We ran PBEsol on Ta4NbMo3C6 [Pm] and found that its density is 11.92 g/cm³, its mean distance to the nearest neighbour is 2.143 Å, its lattice constant a is 5.348 Å, its lattice constant b is 3.091 Å, its lattice constant c is 10.08 Å and its β of the conventional cell is 100.3 °.
When copper tantalum selenide [P-43m, No. 215] is calculated with PBEsol, the density is 6.573 g/cm³, the mean distance to the nearest neighbour is 2.428 Å, the lattice constant a is 5.579 Å and the mean distance from Se to its 4 nearest neighbours is 2.430 Å. Experimentally, Cu3TaSe4 (P-43m) has a = 5.66 Å (powder, X-ray diffraction).